Computed values

monoclinic Ni$_{5}$O$_{6}$ [C2/m] / r2SCAN+U / average volume per atom 10.2 A^3/atom
hexagonal PbSe (lead selenide) [P6$_{3}$/mmc] / r2SCAN+rVV10 / average volume per atom 29.0 A^3/atom [experimental value: PbSe (Fm-3m): volume = 28.71 Å³/atom (diffraction)]